Calculated properties

Calculations on CoNiAl2 [P4/mmm, tetragonal] ((100) in-plane biaxial strain of +2.4%) with LDA yield a DOS near EF (about ±0.2 eV) of 0.546 states/eV per atom, an average band velocity magnitude at EF of 4.017 10⁵ m/s, an E_strained − E_unstrained of 9.413 meV atom⁻¹ and an average of the two in-plane principal stresses (tension taken as positive) of 6.016 GPa. With LAK, we obtain for AgSn [P63/mmc, hexagonal] a volume per atom of 25.9 A^3/atom. With vdW-DF-cx, we obtain for SnGeO2 [Cm] a heat of formation of -1.29 eV per atom. Calculations on MgCu2-type BaPd2 with PBE (remark: doubtful) yield a DOS near EF (about ±0.2 eV) of 0.235 states/eV per atom. With PBE, we obtain for SrHfTa2O8 [Cm, monoclinic] ((001) in-plane biaxial strain of +0.75%) (remark: doubtful: the k-points may have missed a band edge, or a crossing of bands) a conduction-band effective mass of 1.19 m₀. With PBEsol, we obtain for MnNbO4 [Cmmm] (remark: not the ground state) a heat of formation of -2.30 eV per atom. Calculations on ZrMoS4 [P-6m2, hexagonal] with LDA (remark: doubtful: it includes the strain energy of another functional's geometry) yield a heat of formation of -1.22 eV per atom. With MACE-MPA-0 (machine-learned potential), we obtain for PtRhCo2 [R-3m] a volume per atom of 13.4 A^3/atom. Calculations on ordered AlAs0.5Sb0.5 [R3m, rhombohedral] ((0001) in-plane biaxial strain of +0.5%) with PET-OMat-S+D3(BJ) (machine-learned potential) yield an E_strained − E_unstrained of 0.520 meV atom⁻¹ and an average of the two in-plane principal stresses (tension taken as positive) of 0.638 GPa. With PET-MAD-S 1.6 (machine-learned potential), we obtain for ZrTi2VC4 [Pmmm, orthorhombic] ((001) in-plane biaxial strain of -3.6%) a volume per atom of 10.1 A^3/atom. Calculations on RuFe [Pm-3m, cubic] with r2SCAN (remark: doubtful; without LO-TO splitting) yield a maximum zone-center phonon frequency (no LO-TO splitting) of 240 cm⁻¹. When unstrained ZnS (10-layer polytype, P63mc) is measured, the volume is 19.76 Å³/atom (diffraction). Calculations on 10H-ZnS [P63mc] (+1% biaxial strain in the (10-10) plane) with PBE yield a volume per atom of 20.4 A^3/atom. Calculations on RuFeP6O18 [P-1] with PBE+U yield a heat of formation of -2.41 eV per atom. In the lab, BP (zinc blende, F-43m) shows a band gap of 1.97 eV (single crystal, 298 K, indirect, electroluminescence). With r2SCAN+rVV10, we obtain for boron monophosphide (BP) [P-6m2, hexagonal] a calculated band-gap energy of 0.83 eV. Calculations on BiSb3Se3Te3 [R3m, rhombohedral] ((001) in-plane biaxial strain of -0.75%) with rev-vdW-DF2 yield an E_strained − E_unstrained of 0.924 meV atom⁻¹ and an average of the two in-plane principal stresses (tension taken as positive) of -0.585 GPa. Calculations on W3MoSe7Te [P3m1, trigonal] (under uniaxial strain of +1% in the [1-100] direction) with rev-vdW-DF2 yield a calculated band-gap energy of 0.68 eV. In experiments on TiNi (Pm-3m), the bulk modulus is 140 GPa (B2). With PBE, we obtain for B2 titanium nickelide [Pm-3m, cubic] a bulk modulus B0 of 158 GPa. Calculations on ordered W0.5Mo0.5Te2 [P-6m2, hexagonal] ((0001) in-plane biaxial strain of -2.25%) with LDA yield a hole effective mass (harmonic mean over directions) of 0.574 m₀. Calculations on ZrSn3S6Te2 [Cm] with PBE yield a length of lattice vector a of 13.17 Å, a b-axis lattice constant of 8.129 Å, a c-axis length of 7.313 Å, a density of 4.505 g/cc, a mean nearest-neighbour distance of 2.639 Å and an angle β between the conventional lattice vectors a and c of 122.6 °. Calculations on Sb4Ga3BN8 [Pm] with PBEsol yield a calculated minimum direct band gap of 0.697 eV. Calculations on Mg3Zn3W2N8 [Pm, monoclinic] ((001) in-plane biaxial strain of +1.5%) with SevenNet-l3i5 (machine-learned potential) yield a volume per atom of 13.2 A^3/atom. Calculations on In2ScAlO4 [P-3m1] with revPBE (remark: doubtful) yield a GH of 59.06 GPa, a Young's modulus (Voigt–Reuss–Hill average) of 151.3 GPa, an elastic tensor component C11 of 207.9 GPa, an elastic tensor component C12 of 78.72 GPa, an elastic tensor component C13 of 35.67 GPa and an elastic tensor component C33 of 329.4 GPa. With SevenNet-0 (machine-learned potential), we obtain for Ge2Si3C3Sn2 [R3m, rhombohedral] (remark: doubtful: it includes the strain energy of another functional's geometry) a heat of formation of 0.31 eV per atom. Calculations on CuIn [Pm-3m] with r2SCAN+D3(BJ) (remark: doubtful) yield an average band velocity magnitude at EF of 11.89 10⁵ m/s. With PBE, we obtain for AgAuTe [Cmcm, orthorhombic] a lowest optical-branch frequency at the BZ center (negative for an imaginary mode) of 19.68 cm⁻¹. Calculations on TaVP2 [Imm2, orthorhombic] with PBEsol yield a volume per atom of 14.3 A^3/atom. Calculations on Ag2CuAl2 [R3m, rhombohedral] with EAM (force field) yield a volume per atom of 16.0 A^3/atom. Calculations on IrCo6 [Cmcm, orthorhombic] with r2SCAN (remark: doubtful: it includes the strain energy of another functional's geometry) yield a heat of formation of 0.22 eV per atom. Calculations on Ge2SSe [Pmn21] with r2SCAN+rVV10 yield a density of 4.735 g/cc and a mean nearest-neighbour distance of 2.479 Å. Calculations on Ta3W2Pt5 [P4/mmm] with LDA yield a heat of formation of -0.47 eV per atom. Calculations on MgZn3O4 [P-4m2] (+1.5% uniaxial strain along [110]) with PBEsol yield a volume per atom of 11.8 A^3/atom. With PBEsol, we obtain for MnAl6 [Cmcm] a DOS near EF (about ±0.4 eV) of 0.338 states/eV per atom.